Crystal	Space group	experiment	Theory	Calculated E_gap [eV]
AgBiP2Se6	R-3, rhombohedral	band gap = 1.6 eV (an indirect gap, at 20 K, by optical transmission, on a thin flake)	HSE	2.2
KI2	I4/mmm, tetragonal	-	HSE	2.0
YPtAl	P2_13, cubic	-	r²SCAN	0.0
CsPdCl3	Ibam, orthorhombic	-	HSE	3.1
LuSCl	P6_3mc, hexagonal	-	HSE	4.5
NaZnN	P6_3/mmc, hexagonal	-	r²SCAN	0.0
SbBr2Cl	Pnma, orthorhombic	-	r2SCAN+rVV10	3.5
Ba2Cu4Zr3S10	C2/m, monoclinic	-	HSE	1.0
Li3CaSiN3	P-1, triclinic	-	HSE	4.0
SrSiO3	Pm-3m	-	HSE	4.7
NiSe2I2Br4	P-1, triclinic	-	HSE	2.1
iron antimonate	I4_1md, tetragonal	-	HSE	2.9